The (100) surface of ScNb2B4 [Immm] (7.8 Å film) was studied in N12 (remark: doubtful: it includes the strain energy of another functional's geometry), where its surface energy equals 3.82 J m-2.

Within HISS+SOC, a (010)-oriented surface of orthorhombic MgTe2 [Pnnm] (thickness t = 7.0 Å) (remark: doubtful: it includes the strain energy of another functional's geometry) is found to have a surface energy of 0.28 J m-2.

Within HSEsol, Ni substituting for Co in Heusler NbCo2Al [Fm-3m] (1 in 16) is found to have a density of states within about 0.4 eV of the Fermi energy of 0.138 states/eV per atom, a spin polarization near the Fermi level of 72.27 %, a net spin magnetic moment per cell of 17 μ_B and a largest single-site spin moment (m_max) of 1.492 μ_B.

A (100)-oriented surface of tetragonal OV [P4/nmm] (thickness t = 7.0 Å) was studied in DFT-LDA (remark: doubtful: it includes the strain energy of another functional's geometry), where its surface energy equals 1.54 J m-2.

Within rigid-ion Morse (force field), orthorhombic O5Sr2Zn3 [Immm] is found to have a K0 of 113 GPa.

Within rSCAN, CSn2Pb [Pmn21] (remark: doubtful: it includes the strain energy of another functional's geometry) is found to have a formation energy from the elements of 0.67 eV per atom.

Within HSE06 hybrid DFT, a neutral Rh-on-Pd antisite in RhPd2Cu5 [I4/mmm] (32-atom cell) is found to have a density of states within about 0.4 eV of the Fermi energy of 0.471 states/eV per atom.

P substituting for N (site 2 of 4) in Sc5Al3N8 [P2/m] (1 in 16) was studied in DFT (PBEsol), where its substitutional energy equals 4.43 eV.

Within DFT (PBEsol), a (010)-oriented surface of orthorhombic Au3La3Y2 [Immm] (thickness t = 8.0 Å) is found to have a surface energy of 0.89 J m-2.

Within r2SCAN meta-GGA, the Sb_Ge defect in natisite-type GeNa2O5Ti (1-in-4 replacement) is found to have a net spin magnetic moment per cell of 1 μ_B and a largest single-site spin moment (m_max) of 0.127 μ_B.

Within DFT (PBEsol), the (10-10) surface of RbFeMo2O8 [P-3] (4.9 Å film) (remark: not the ground state) is found to have an ionization energy of 6.56 eV.

The Ga_Zn defect in rhombohedral Rh2Sn4Zn [R-3m] (1-in-4 replacement) was studied in r2SCAN meta-GGA, where its substitutional energy equals -0.20 eV.

BaSrMgZnN [Pmmm] was studied in HSE06 hybrid DFT, where its calculated bandgap energy equals 0.00 eV.

Within HSE06 hybrid DFT, HgCu2SbS4 [Fmm2] is found to have a density of states within about 0.4 eV of the Fermi energy of 0.258 states/eV per atom.

Within HSE06 hybrid DFT, monoclinic Al4CaO7 [C2/c] is found to have a unit-cell edge length a of 12.87 angstrom, a unit-cell parameter b of 8.886 angstrom and a unit cell dimension c of 5.446 angstrom. When it is measured, a = 12.886, b = 8.883, c = 5.442 Å (295 K, powder X-ray diffraction, on the paper's own axes).

A (100)-oriented surface of tetragonal Nb7Ti [I4/mmm] (thickness t = 9.2 Å) was studied in r2SCAN meta-GGA, where its density of states within about 0.2 eV of the Fermi energy equals 1.421 states/eV per atom.

Within MACE-MPA-0 (machine-learned potential), orthorhombic O2SrZn [Pna2_1] is found to have an average volume per atom of 16.4 A^3/atom. As measured, O2SrZn (Pnma) has a volume of 13.90 Å³/atom (diffraction).

The Cd_La defect in T′-CuLa2O4 [I4/mmm] (1-in-10 replacement) was studied in DFT (PBEsol), where its substitutional energy equals 8.28 eV.

Within r2SCAN meta-GGA, monoclinic ordered Ge0.375Sn0.125Si0.5 [Cm] is found to have an average volume per atom of 22.6 A^3/atom.

Within DFT (PBEsol), the V_Mo^{×} defect in hexagonal AlCMoTi [P6_3mc] (pure-element reservoirs, 32-atom supercell) is found to have an E_form of 3.72 eV.

Within DFT (PBEsol), tetragonal Fe3NiPt2 [P4/mmm] is found to have a net magnetization of 1.61 μB/atom.

The (010) surface of LaZnAl [Pnma] (9.3 Å film) was studied in HSE06 hybrid DFT, where its calculated bandgap energy equals 0.00 eV.

A (010)-oriented surface of monoclinic NNi2Sn2Sr2 [C2/m] (thickness t = 6.2 Å) was studied in r2SCAN meta-GGA, where its surface energy equals 1.03 J m-2.

The Bi_Te^{×} defect in rhombohedral Bi2S4Sr3Te2 [R-3m] (33-atom host supercell) was studied in HSE06+D3(BJ) (remark: doubtful), where its net spin magnetic moment per cell equals 0.500 μ_B and its largest single-site spin moment (m_max) equals 0.113 μ_B.